First-principles data

Q: What does HSE06, on the structure from r2SCAN give for Gd₃Al₅O₁₂ garnet?
A: The ion-clamped dielectric constant from the HSE06 hybrid functional is 3.39.

Task: estimate the Meep, on r2SCAN with the gap of HSE06 result for Nb₃TiO₆ (R3̄).
Answer: WGP extinction ratio at 365 nm 20.1 dB and pass-axis transmittance of the wire grid at 365 nm 70 %

Task: estimate the r2SCAN meta-GGA result for wurtzite lanthanum mononitride.
Answer: atomic volume 21.9 A^3/atom
Measurements on LaN (Fm-3m) find a volume of 18.62 Å³/atom (diffraction).

Q: What does r2SCAN meta-GGA give for Sc₃Se₂S₂ (R3̄m)?
A: The bulk modulus K is 35 GPa.

Q: What does r2SCAN+U give for Ni₉ZnO₁₀ (P1̄)?
A: The Λ50 (r2SCAN+U phonon BTE, 300 K) is 89.2 nm and the four-phonon contribution to the total scattering rate of heat-carrying phonons at 300 K (BTE, r2SCAN+U) is 5.9 %.

Task: estimate the DFT (PBEsol) result for the (105) facet of Ru₂LaSi₂ (I4/mmm).
Answer: work function 3.56 eV

Q: What does r2SCAN meta-GGA give for Cs3OsO4 (Pnma)?
A: The shear modulus G is 13 GPa and the Young modulus is 34 GPa.

Task: estimate the DFT (PBEsol) result for Au₄Ba₅ (Cmce).
Answer: shear modulus G 7 GPa and Young modulus 19 GPa